Computed values

formula & symmetry & system & method & result & measured \\
\hline
delafossite AgInO2 & - & - & HSEsol & calculated bandgap 1.64 eV & optical gap 2.1 eV (from a Tauc plot, at an unstated temperature, by diffuse reflectance, on a powder) \\
Cs3Au2I & Immm & -3% uniaxial strain along [001] & HSE06 & calculated bandgap 3.27 eV & - \\
Hg2 Pb4 S3 Se3 & C2/m & - & MACE-MPA-0 (machine-learned potential) & lowest zone-center optical phonon frequency (negative if imaginary) -77.56 1/cm & - \\
Cu1 Mg1 Ti1 Zn1 & F-43m & at 10 gigapascals & PET-OMat-S (machine-learned potential) & cell volume per atom 14.1 Å³/atom & - \\
Mg1 Pb5 & P-62m & - & HSE06 & cell volume per atom 29.6 Å³/atom & - \\
Al1 In1 O6 Sn1 Sr1 & R3 & +2% (11-20) biaxial strain, out-of-plane dimension fixed & PBEsol & static dielectric constant κ 10.4 & - \\
Cd1 F6 He2 Hf1 & Fm-3m & - & SevenNet-l3i5 (machine-learned potential) & heat of formation -2.58 eV per atom & - \\
Br1 Hg1 & I4/mmm & - & EV93 & calculated minimum direct energy gap 2.964 eV & - \\